* InFe₇CN [P4/nmm]: HSE06 magnetization M 1.86 Bohr magnetons per atom
* CrB-type MnB, +3% biaxial strain in the (001) plane, other dimensions held: r2SCAN magnetization M 1.16 Bohr magnetons per atom [lab value: unstrained MnB (Cmcm): saturation moment per atom = 0.77 μB (10 K, vibrating-sample magnetometry)]
* BaMn2Al2 [I4/mmm], on the lattice of BaMn2Sn2: r2SCAN magnetization M 0.00 Bohr magnetons per atom
* VTiO₃ [Pm3̄m]: AM05+U+SOC (remark: not the ground state) magnetization M 0.60 Bohr magnetons per atom
* CoNi6Sb [P4/mmm], +1% biaxial strain in the (110) plane: GAM magnetization M 0.56 Bohr magnetons per atom
* Fe₂MgB₂ [I4/mmm]: LDA magnetization M 0.00 Bohr magnetons per atom
* Nb3WFe2 [P4/mmm], spins ferromagnetic: LDA magnetization M 0.28 Bohr magnetons per atom
* Al₃TiZr₄ [Fmmm]: LAK magnetization M 0.15 Bohr magnetons per atom
* Pd₃Ni [Cmmm]: r2SCAN magnetization M 0.51 Bohr magnetons per atom
* HfTaV2O6 [R3], at 20 GPa: v2-sregTM magnetization M 0.10 Bohr magnetons per atom
* Sr2MnMoO6 [I4/m]: PBEsol (remark: doubtful) magnetization M 0.18 Bohr magnetons per atom
* Ni₃RuCu₃Mo [Amm2]: HSE06 magnetization M 0.42 Bohr magnetons per atom
* Ni2In-type SnMn₂ [P6₃/mmc], spins ferromagnetic: vdW-DF-C09 magnetization M 1.91 Bohr magnetons per atom [lab value: SnMn2 (P63/mmc): saturation moment per atom = 0.9 μB]
* Au₄Mo [C2/m], +2% biaxial strain in the (010) plane, other dimensions held: r2SCAN magnetization M 0.00 Bohr magnetons per atom
* PdNi6Co3Sn2 [P-3m1], on the lattice of PdNi6Au3Sn2: PBEsol magnetization M 0.56 Bohr magnetons per atom
* C₆H₁₈Cr₂N₁₂ [R3̄], +1.6% uniaxial strain along [1-100], other dimensions held: HSE06 magnetization M 0.16 Bohr magnetons per atom
* EuSe₂ [I4/mmm]: PBEsol magnetization M 2.12 Bohr magnetons per atom [lab value: EuSe2 (tetragonal, I4/mcm): saturation moment per atom = 2.333 μB (single crystal, in a saturating field, 2 K, isothermal magnetisation)]
* Cu₂FeMgN [P4/mmm]: r2SCAN magnetization M 0.00 Bohr magnetons per atom
* Li2CrBr4 [C2/m], +1.6% biaxial strain in the (010) plane: Hartree-Fock magnetization M 0.00 Bohr magnetons per atom
* Co6BGe2 [P-62m]: vdW-DF-cx magnetization M 0.57 Bohr magnetons per atom
* CeGa [Cmcm]: r2SCAN (remark: doubtful: the cell isn't fully relaxed) magnetization M 0.60 Bohr magnetons per atom
* Al₉Mn₂Sr [P6/mmm]: PBEsol magnetization M 0.22 Bohr magnetons per atom
* Ti7FeN2 [Fm-3m]: AM05 (remark: not the ground state) magnetization M 0.17 Bohr magnetons per atom
* MnRbSb [P4/nmm], on the lattice of RbMnAs: rev-vdW-DF2 magnetization M 0.00 Bohr magnetons per atom
* Ga₂MnSbO₈ [Cmmm], at 5 GPa: r2SCAN+rVV10 magnetization M 0.17 Bohr magnetons per atom
* MoCo3B2 [P6/mmm], on the lattice of NbCo3B2: HSE06 (remark: doubtful) magnetization M 0.70 Bohr magnetons per atom
* Rh2Co3 [I4/mmm], at 6 GPa: LDA magnetization M 0.91 Bohr magnetons per atom
* AgCo₄W₃ [P3m1]: rMS-RPBEl magnetization M 0.66 Bohr magnetons per atom
* VMgBr₆ [R3̄], -1.5% biaxial strain in the (0001) plane: PBEsol magnetization M 0.12 Bohr magnetons per atom
* MnNi4Au [P-1], on the lattice of MnPd4Au: PBEsol magnetization M 0.20 Bohr magnetons per atom
* CrCu₂SiSe₄ [Pmn2₁], +2.4% biaxial strain in the (100) plane: PBEsol magnetization M 0.50 Bohr magnetons per atom
* Mn₂Li₁₄O₉ [P3̄], +1% biaxial strain in the (0001) plane: AM05 magnetization M 0.40 Bohr magnetons per atom